Calculated properties

[DFT-HSE06] strontium scandium indium oxide Sr2Sc3InO8 (Cm), under biaxial strain of +1.5% in the (100) plane: calculated lowest direct bandgap = 4.795 eV, E_strained − E_unstrained = 4.855 meV/atom, mean biaxial stress (tension positive) = 3.990 GPa
[DFT-HSE06] β-Ga2O3 (C2/m): calculated lowest direct bandgap = 4.144 eV [experimental value: smallest direct gap = 4.9 eV (β, ARPES)]
[r2SCAN0] HgHfF6 (R-3): calculated lowest direct bandgap = 7.660 eV
[r2SCAN-L] Ba4BiAsO8 (Cmmm), [100] axis strained uniaxially by +0.75%: calculated lowest direct bandgap = 1.935 eV
[DFT-HSE06] ordered Sn0.5Ge0.25Si0.25 (P-4m2), under biaxial strain of -0.5% in the (001) plane: calculated lowest direct bandgap = 0.658 eV
[HISS] SiS2 (Pna2_1), under biaxial strain of +0.75% in the (001) plane: calculated lowest direct bandgap = 4.932 eV, E_strained − E_unstrained = 0.553 meV/atom, mean biaxial stress (tension positive) = 0.531 GPa
[r2SCAN+D3(BJ)] calcium bismuth oxide Ca2Bi2O7 (C2/m), in the unit cell of Ca2V2O7: calculated lowest direct bandgap = 1.203 eV
[DFT-PBEsol] PbZnSSe (P3m1): calculated lowest direct bandgap = 1.175 eV
[DFT-HSE06] ScGe2SbSe5 (Cm): calculated lowest direct bandgap = 1.145 eV
[DFT-PBEsol] AcAgOS (P4/nmm): calculated lowest direct bandgap = 1.136 eV
[DFT-HSE06] ordered CdS0.25Se0.5Te0.25 (R3m), in the unit cell of Hg4SSe2Te: calculated lowest direct bandgap = 0.807 eV
[LAK] GeSSe (Cc): calculated lowest direct bandgap = 2.739 eV
[DFT-PBEsol] BaCa2S3 (Immm): calculated lowest direct bandgap = 2.174 eV
[DFT-r2SCAN] KSnFI2 (P21/m), -1.5% biaxial strain in the (001) plane: calculated lowest direct bandgap = 3.038 eV
[DFT-HSE06] Ga4P3As (P3m1), +1% biaxial strain in the (11-20) plane, other dimensions held: calculated lowest direct bandgap = 1.774 eV
[LC-ωPBE+SOC] trigonal AgC2N3 (P3_121), uniaxial [1-100] strain of +3%, laterally clamped: calculated lowest direct bandgap = 9.757 eV
[RS-DDH] scandium tantalum oxide ScTaO4 (Cmc2_1): calculated lowest direct bandgap = 5.786 eV
[DFT-HSE06] α-ZnP2 (P4_32_12), [001]–[100] shear strain: +1.5%: calculated lowest direct bandgap = 2.327 eV [experimental value: unstrained ZnP2 (P41212): smallest direct gap = 2.46 eV (optical spectra)]
[B3PW91] ordered Ba0.8Sr0.2Te (R-3m), [0001] axis strained uniaxially by +1.2%: calculated lowest direct bandgap = 3.229 eV
[DFT-HSE06] zinc telluride ZnTe (P6_422): calculated lowest direct bandgap = 1.342 eV [experimental value: ZnTe (F-43m): band gap = 2.26 eV (bulk)]
[DD-PBE0] B4 MgSe, [11-20] axis strained uniaxially by +1.5%: calculated lowest direct bandgap = 4.013 eV [experimental value: unstrained MgSe (zinc blende, F-43m): band gap = 4.05 eV (300 K)]
[DFT-r2SCAN] GeSi3 (P3m1), at 4 GPa: calculated lowest direct bandgap = 1.135 eV
[DFT-HSE06] strontium hafnium vanadium oxide SrHfV2O8 (C2/m), [001] axis strained uniaxially by -1.5%: calculated lowest direct bandgap = 4.719 eV
[PBEsol+D3(BJ)] zinc selenide ZnSe (R3m), +2% biaxial strain in (0001), no Poisson relaxation: calculated lowest direct bandgap = 0.944 eV [experimental value: unstrained ZnSe (zincblende, F-43m): band gap = 2.7 eV (298 K)]